Calculated properties

According to HSE12+SOC, monoclinic WSnSe$_{4}$ (space group Cm) has a theoretical energy gap of 0.00 eV.

At the HISS level, WFePt6 (space group P4/mmm) shows a near-Fermi-level density of states (DOS, window half-width ≈ 0.4 eV) of 0.510 states/eV per atom and a max. atomic spin moment m$_{s}$ of 3.648 Bohr magnetons.

According to DFT-r2SCAN, tetragonal CrCo$_{7}$ (space group P4/mmm) (-1.5% biaxial strain in the (001) plane) (remark: doubtful) has a mean atomic volume of 11.0 A^3/atom.

According to PET-MAD-S 1.6 (machine-learned potential), monoclinic LaInTeSe (space group Pm) has a bulk elastic modulus of 48 GPa.

At the mBEEF level, hexagonal pentatitanium trisilicide shows a mean atomic volume of 15.2 A^3/atom. When it is measured, the volume is 15.57 Å³/atom (diffraction).

At the vdW-DF-C09 level, rhombohedral NaLuTe$_{2}$ (space group R$\bar{3}$m) shows a mean atomic volume of 29.7 A^3/atom.

At the DFT-PBEsol level, rhombohedral Hf$_{5}$ZrS$_{3}$ (space group R3) shows an E$_{f}$ of -1.11 eV atom⁻¹.

At the DFT-HSE06 level, triclinic Y$_{3}$CuSe$_{6}$ (space group P$\bar{1}$) (+2% uniaxial strain along [001]) (remark: doubtful) shows a theoretical energy gap of 0.21 eV.

At the DFT-PBEsol level, tetragonal Mg$_{4}$CoCu$_{3}$ (space group P4/mmm) shows a mean atomic volume of 14.6 A^3/atom.

According to vdW-DF2, TiIrCoCu (space group F-43m) (remark: doubtful: it includes the strain energy of another functional's geometry) has an E$_{f}$ of -0.23 eV atom⁻¹.

According to LDA+SOC, CdRhCl6 (space group R-3) has a near-Fermi-level density of states (DOS, window half-width ≈ 0.2 eV) of 0.734 states/eV per atom.

According to r2SCAN+D3(BJ), C6H4ClN3 (space group P-1) (at 0.5 GPa) has a mean atomic volume of 10.1 A^3/atom. As measured, C6H4ClN3 (P-1) at ambient pressure has a volume of 10.63 Å³/atom (100 K, diffraction).

At the HSE12 level, monoclinic Na$_{2}$Sb$_{2}$SeS$_{3}$ (space group C2/m) (remark: doubtful: it includes the strain energy of another functional's geometry) shows a relative energy E$_{rel}$ (reference: Pm ordering) of 1.709 meV/atom.

According to LAK, tetragonal PbCdF$_{4}$ (space group P4/mmm) (remark: doubtful: it includes the strain energy of another functional's geometry) has an E$_{f}$ of -2.77 eV atom⁻¹.

According to DFT-HSE06, rhombohedral DyAgCu$_{3}$Au (space group R3m) has a DOS spin polarization near E$_{F}$ of -6.03 % and a max. atomic spin moment m$_{s}$ of 5.075 Bohr magnetons.

According to rVV10, tetragonal carbon disulfide (CS$_{2}$) (space group P4$_{2}$/mnm) (at 2 GPa) (remark: without LO-TO splitting) has an ω$_{max}$(Γ) of 1479 1/cm. Experiment gives CS2 (Cmce) at ambient pressure a highest zone-centre phonon of 1530 cm⁻¹ (ATR infrared).

According to OFR2, V3Nb3Ge2Si (space group P-62m) (spins alternating (0001) planes) has a total magnetic moment per atom of 0.00 μB per atom.

According to DFT-PBEsol, tetragonal ordered Nb$_{3}$Mo$_{0.25}$W$_{0.75}$ (space group I4/mmm) (+0.5% biaxial strain in the (001) plane) has a near-Fermi-level density of states (DOS, window half-width ≈ 0.4 eV) of 1.090 states/eV per atom, an energy relative to the unstrained structure of 0.597 meV/atom and a mean in-plane stress (negative in compression) of 1.449 GPa.

At the PET-OMAD-S (machine-learned potential) level, rhombohedral GaAl$_{2}$B$_{2}$Sb$_{5}$ (space group R3m) (R3m order with 40% unlike pairs) shows a relative energy vs. the R3m ordering with 20% heteroatomic pairs of 4.047 meV/atom.

According to DFT-HSE06, tetragonal Rb$_{2}$Al$_{2}$PbSn (space group P4mm) (+2.25% shear strain between [110] and [001]) has a theoretical energy gap of 0.00 eV.

According to rVV10, trigonal SnHfMoSe$_{6}$ (space group P3m1) has an E$_{f}$ of -0.58 eV atom⁻¹.

According to DFT-HSE06, tetragonal K$_{5}$AgO$_{2}$Te (space group P4/mmm) has a theoretical energy gap of 2.67 eV.

According to DFT-r2SCAN, monoclinic Mg$_{2}$CdZnS$_{4}$ (space group Cm) has a unit-cell parameter a of 6.923 Å, a unit cell dimension b of 11.97 Å, a unit cell dimension c of 13.19 Å, a volumetric mass density of 3.281 g/cm³, an average nearest-neighbor distance ⟨d$_{NN}$⟩ of 2.401 Å and a conventional unit cell angle β of 99.95 deg.

At the DFT-HSE06 level, tetragonal ordered GaP$_{0.2}$Sb$_{0.8}$ (space group I$\bar{4}$) (at 3 GPa) shows a theoretical energy gap of 1.35 eV.